GeO₂Zn (No. 99) (P = 6 GPa) was studied in rev-vdW-DF2, where its cell volume per atom equals 12.6 Å3/atom.
Within DFT-LDA, HfSe₄Sn (No. 65) is found to have a cell volume per atom of 25.8 Å3/atom.
Within SevenNet-l3i5 (machine-learned potential), N₂VW (No. 25) ((001)-plane biaxial strain: +1.6%) is found to have a cell volume per atom of 9.8 Å3/atom.
S₅TaV (No. 107) was studied in DFT (PBE), where its cell volume per atom equals 31.9 Å3/atom.
silicon (No. 206) was studied in DFT (PBE), where its cell volume per atom equals 18.4 Å3/atom. In the lab, it shows a volume of 18.26 Å³/atom (diffraction).
GeSSnTe (No. 123) (P = 3 GPa) was studied in DFT-LDA, where its cell volume per atom equals 23.5 Å3/atom.
HfSe₄Ti (No. 115) (P = 2 GPa) was studied in DFT (PBEsol), where its cell volume per atom equals 21.3 Å3/atom.
Within optB88-vdW, zirconium disulfide (No. 164) is found to have a cell volume per atom of 22.6 Å3/atom.
Sc₂Se₄Zn (No. 227) was studied in DFT (PBEsol), where its cell volume per atom equals 23.2 Å3/atom.
Within DFT (PBEsol), Al4PAs2Sb (Cm) is found to have a cell volume per atom of 24.0 Å3/atom.
TiW₂ (No. 69) was studied in rev-vdW-DF2, where its cell volume per atom equals 15.9 Å3/atom.
silver copper sulfide (No. 63) ((010)-plane biaxial strain: -1.2%) was studied in DFT (PBE), where its cell volume per atom equals 18.9 Å3/atom. Measurements on unstrained AgCuS (Cmcm) find a volume of 18.00 Å³/atom (diffraction).